DFT results

CuZnS2 (I-42d, No. 122) | r2SCAN | ΔE_f -0.57 eV per atom
BaCu8As4 (I4/m, No. 87) | r2SCAN | ΔE_f -0.28 eV per atom
Sc11W12MoO48 (P2/m, No. 10) | r2SCANh | ΔE_f -2.81 eV per atom
CaTi3Bi4 (Fmmm, No. 69) | r2SCAN | ΔE_f -0.47 eV per atom
MgOsO4 (Cmmm, No. 65) | r2SCAN+rVV10 | ΔE_f -1.78 eV per atom
C54 TiSi2 | r2SCAN | ΔE_f -0.52 eV per atom [expt.: formation enthalpy = -42.9 kcal/mol (298 K)]
TaMo3B2C2 (Amm2, No. 38) | r2SCAN | ΔE_f -0.47 eV per atom
Sc4Ir7Ga6 (Im-3m, No. 229) | r2SCAN+rVV10 | ΔE_f -0.81 eV per atom
Na2Rh12Sb7 (P-6, No. 174) | r2SCAN | ΔE_f -0.45 eV per atom
RbB3O5 (P2_12_12_1, No. 19) | r2SCAN | ΔE_f -2.58 eV per atom
Zn32O16SeS15 (I-4, No. 82) | r2SCANh | ΔE_f -1.27 eV per atom
Pd4Au3Al (C2/m, No. 12) | r2SCAN | ΔE_f -0.34 eV per atom
CoMnAs2O6 (C2/c) | r2SCAN+U | ΔE_f -1.44 eV per atom
NiSbO4 (I4_1md, No. 109) | r2SCAN | ΔE_f -1.33 eV per atom
Y13Co2 (C2/m) | r2SCAN | ΔE_f 0.02 eV per atom
Cu16Cd8ZrSn7Te32 (I-42m, No. 121) | r2SCAN+rVV10 | ΔE_f -0.26 eV per atom
Ba2Pt3 (Cmce, No. 64) | r2SCAN | ΔE_f -0.91 eV per atom
Sc2Co2Al (Immm, No. 71) | r2SCAN | ΔE_f -0.37 eV per atom
wolframite-type InNbO4 | r2SCAN+rVV10 | ΔE_f -2.57 eV per atom
TlVCl3 (P6_3/mmc, No. 194) | r2SCAN+rVV10 | ΔE_f -1.58 eV per atom
ZnIn2SnO6 (Ibca, No. 73) | r2SCAN+rVV10 | ΔE_f -1.84 eV per atom
RbGaSe3 (P2_1/c, No. 14) | r2SCAN+rVV10 | ΔE_f -0.89 eV per atom
Th4Ge3N2 (C2/m) | r2SCAN+rVV10 | ΔE_f -1.26 eV per atom
RbNaTiO3 (C2/c, No. 15) | r2SCAN | ΔE_f -2.67 eV per atom
Ba16Sc7VMo8O48 (I4/mmm) | r2SCAN+U | ΔE_f -3.07 eV per atom
Bi4O4Se3 (Amm2, No. 38) | HSEsol | ΔE_f -0.83 eV per atom
Hf3SiO (Cmcm, No. 63) | r2SCAN+rVV10 | ΔE_f -1.56 eV per atom
LiAg5Cd4 (P-1, No. 2) | r2SCAN | ΔE_f -0.11 eV per atom
YZnSn (P6_3/mmc, No. 194) | r2SCAN | ΔE_f -0.69 eV per atom
TaMn2 (P63/mmc) | r2SCAN | ΔE_f -0.09 eV per atom [expt.: formation enthalpy = -43.51 kJ/mol (C14 Laves, MgZn2-type, high-temperature direct synthesis calorimetry)]
La6TaO12 (P-1, No. 2) | PBE0 | ΔE_f -3.40 eV per atom
GdMnAl4 (Cmcm) | r2SCAN | ΔE_f -0.32 eV per atom